Simulation summary

1. tetragonal In₄AgTa₅ (P4/mmm), under 8 GPa: GGA-PBEsol (remark: doubtful) reflectivity at 589 nm 52.12 %, index of refraction n for 589 nm light 2.539, Im(ñ) at 589 nm 2.948
2. rock salt yttrium mononitride, -0.75% uniaxial strain parallel to [001]: DD-RSH-CAM calculated lowest direct band-gap energy E_dir 1.524 eV [experiment: unstrained YN (Fm-3m): smallest direct gap 1.45 eV (powder, optical absorption edge)]
3. tetragonal Al₅CoHf (P4/mmm): HSE calculated energy band gap 0.0 eV
4. orthorhombic Ga₄BPAs₄ (Imm2): SCAN (remark: doubtful: it includes the strain energy of another functional's geometry) formation energy per atom -0.2 eV/atom
5. tetragonal W₅Ta₄ (I4/mmm): MACE-MPA-0 (machine-learned potential) elastic modulus C44 92.84 GPa, ν (Hill average) 0.345, longitudinal wave velocity of the polycrystalline aggregate 5.046 km/s, transverse acoustic velocity v_T in polycrystalline form 2.454 km/s, Debye temperature from elastic constants 319.7 K
6. cubic InSc₃O (Pm3̄m), +1.5% strain along the [111] axis, no transverse cell relaxation: r²SCAN N(E) within ~0.2 eV of E_F 0.683 states/eV per atom, strain energy 2.249 meV/atom, uniaxial normal stress (compression negative) 2.832 GPa
7. cubic CdIr₂Sc (Fm3̄m), in the ScIr₂In lattice: SCAN N(E) within ~0.2 eV of E_F 0.490 states/eV per atom, mean Fermi speed 6.506 10⁵ m/s
8. orthorhombic Sb₂SO₆ (Ccce): SCAN absorption edge at α = 10 μm⁻¹ 3.354 eV, reflectivity at 589 nm 18.11 %, index of refraction n for 589 nm light 2.482, Im(ñ) at 589 nm 0.002, index of refraction n for 193 nm light 2.200, Im(ñ) at 193 nm 1.495
9. tetragonal ZrMo₄ (I4/m): r²SCAN mean atomic volume 17 A^3/atom
10. rhombohedral BiRbSTe (R3m): optPBE-vdW formation energy per atom -0.8 eV/atom
11. monoclinic InAg₂SeS₂ (Cc), +3% (001) biaxial strain: r²SCAN first-shell Ag bond distance (max.) 2.649 Å, perpendicular strain ε_⊥ along the (001) normal -3.179 %
12. rhombohedral Ga₃InN₂As₂ (R3m): SevenNet-0 (machine-learned potential) formation energy per atom 0.0 eV/atom
13. monoclinic C₆H₈N₂O₂ (P2₁/c), under 6 GPa: PET-OMat-S+D3(BJ) (machine-learned potential) mean atomic volume 7 A^3/atom [experiment: C6H8N2O2 (P21/c) at ambient pressure: volume 8.64 Å³/atom (173 K, diffraction)]
14. CoCuBi3 (P63mc): MACE-MPA-0 (machine-learned potential) mean atomic volume 23 A^3/atom
15. tetragonal Cr₄W (I4/m): r²SCAN mean atomic volume 12 A^3/atom
16. simple cubic elemental phosphorus, under 10 GPa: LDA mean atomic volume 13 A^3/atom [experiment: P (Cmce) at ambient pressure: volume 19.03 Å³/atom (293 K, diffraction)]
17. tetragonal Al₅InAg (P4/mmm), in the AgInGa₅ lattice: HSE N(E) within ~0.2 eV of E_F 0.289 states/eV per atom
18. cubic Pd₅Ca (F4̄3m): r²SCAN mean atomic volume 17 A^3/atom [experiment: Pd5Ca (P6/mmm): volume 16.15 Å³/atom (diffraction)]
19. tetragonal Bi₂FeBa₇O₂ (I4/mmm): GGA-PBEsol (remark: doubtful) N(E) within ~0.4 eV of E_F 0.762 states/eV per atom, degree of spin polarisation around E_F -46.81 %
20. monoclinic Ti₂ZrCaO₇ (C2): B1WC calculated energy band gap 5.3 eV
21. hexagonal NbMoGe₂ (P6̄m2), under 5 GPa: PBEsol+SOC N(E) within ~0.2 eV of E_F 1.283 states/eV per atom
22. rhombohedral Zn₂BaSi (R3m): GGA-PBEsol elastic modulus C13 26.49 GPa, elastic modulus C33 77.61 GPa, elastic modulus C44 32.14 GPa, ν (Hill average) 0.262, longitudinal wave velocity of the polycrystalline aggregate 4.057 km/s, transverse acoustic velocity v_T in polycrystalline form 2.303 km/s
23. C4H6N2Te2Pb (Pmmn), at 1 GPa: DD-r2SCANH+SOC calculated lowest direct band-gap energy E_dir 3.220 eV
24. epsilon-iron monosilicide (P2₁3), -3% (110) biaxial strain: HSE calculated energy band gap 1.4 eV [experiment: unstrained FeSi (P213): band gap 0.06 eV (electrical transport)]